Calculated properties

Crystal & Symmetry & System & Functional & Remark & Result & experiment \\
\hline
(111) rhodium surface & - & 4.4 Å thick & r²SCAN & - & E_surf 2.16 J/m^2 & - \\
(110) PtCuAl4 surface & Cmme, #67 & 6.7 Å thick & GGA-PBE & - & mean nearest-neighbor separation 2.513 angstrom; film thickness measured between the outermost atomic centers 5.279 angstrom; shortest interatomic contact 2.466 angstrom & - \\
Al5Sb4Bi & I-4m2 & Sn substituting for Bi, 1 in 5 & GGA-PBE & doubtful & substitutional energy 0.58 eV & - \\
(001) ullmannite-type PdSbTe surface & - & 10.0 Å thick & LDA & doubtful: it includes the strain energy of another functional's geometry & E_surf 0.68 J/m^2 & - \\
InGaAl2O6 & R3, #146 & Al_Ga[0], periodic cell with 40 atoms & GGA-PBEsol & - & average nearest-neighbor outward relaxation at the defect site -0.052 angstrom; max. displacement of host atoms 0.063 angstrom & - \\
(010) wurtzite-derived zinc silicon nitride surface & - & 6.2 Å thick & LDA & - & EA 3.65 eV & - \\
MoW2Se3Te3 & Cm & - & HSE & - & calculated band gap Eg 1.27 eV & - \\
platinum & - & - & GGA-PBEsol & - & near-Fermi-level density of states (DOS, window half-width ≈ 0.2 eV) 1.705 states/eV per atom; mean carrier speed at the Fermi energy 4.520 10⁵ m/s & - \\
(010) AgTlSe surface & Pnma, #62 & 11.5 Å thick & LDA & - & ionization potential (IP) 5.06 eV & - \\
CoCuSi2 & Pmn21 & (100) surface, 10.2 Å film & GGA-PBE & - & mean nearest-neighbor separation 2.262 angstrom; film thickness measured between the outermost atomic centers 8.431 angstrom; shortest interatomic contact 2.190 angstrom & - \\
(001) iron surface & Fm-3m, #225 & 5.1 Å thick & GGA-PBE & doubtful & near-Fermi-level density of states (DOS, window half-width ≈ 0.2 eV) 2.587 states/eV per atom & - \\
β-Si3N4 & P63/m & - & r²SCAN & doubtful: it includes the strain energy of another functional's geometry & formation energy -1.33 eV/atom & formation enthalpy = -828 kJ/mol, or -1.226 eV/atom (powder, 298.15 K, fluorine combustion calorimetry) \\
Zr2Mo2C3Si & P6_3mc, #186 & Sc_Zr (6-fold site), x_Sc = 8.33% & r²SCAN & - & a-axis length 3.199 angstrom; c-axis lattice parameter 23.18 angstrom; mean dopant-site bond length (CN = 6) 2.310 angstrom; per-atom volume change ΔV/V0 -0.314 % & - \\
B2 PdCu & Pm-3m & - & GGA-PBE & - & atomic volume 13.7 Å³/atom & volume = 13.34 Å³/atom (diffraction) \\
Ti2Te2P & R-3m, #166 & nanosheet, 1 layer thick & LDA (VWN) & - & near-Fermi-level density of states (DOS, window half-width ≈ 0.2 eV) 0.485 states/eV per atom & - \\
Ta2WMo & C2/m & Bi substituting for W, 20% Bi & GGA-PBEsol & - & near-Fermi-level density of states (DOS, window half-width ≈ 0.4 eV) 0.703 states/eV per atom & - \\
ferroselite (iron diselenide) & - & (100)-oriented surface, 9.4 Å thick & LDA & doubtful & calculated band gap Eg 0.00 eV & bulk FeSe2 (orthorhombic, Pnnm): band gap = 1.0 eV \\
rhombohedral indium monoselenide & - & nanosheet, 3-layer stack & PBE+D3(BJ) & - & energy of cleavage 0.31 J/m^2 & - \\
Mg3SiGe2N3P3 & P31m, #157 & - & AM05 & - & relative permittivity εr (electronic contribution, averaged over directions) 7.673; zero-frequency electronic refractive index (directional average) 2.770 & - \\
ZrGeTe & P4/nmm & (100) surface, 11.6 Å film & HSE & - & calculated minimum direct energy gap 0.174 eV & - \\
yttrium niobate & P2/c, #13 & - & HSE06@PBE & - & calculated band gap Eg 5.39 eV & YNbO4 (C2/c): band gap = 4.1 eV \\
ReO3-type molybdenum trioxide & Pm-3m, #221 & V_O[0], periodic cell with 32 atoms & AM05 & - & near-Fermi-level density of states (DOS, window half-width ≈ 0.4 eV) 0.154 states/eV per atom & - \\
(0001) hcp copper surface & - & 22.7 Å thick & WC & - & near-Fermi-level density of states (DOS, window half-width ≈ 0.2 eV) 0.340 states/eV per atom & - \\
tantalum nitride & - & (11-20)-oriented slab, approximately 7 Å thick, with W on the outermost Ta sites & GGA-PBEsol & - & vacuum work function 4.85 eV & - \\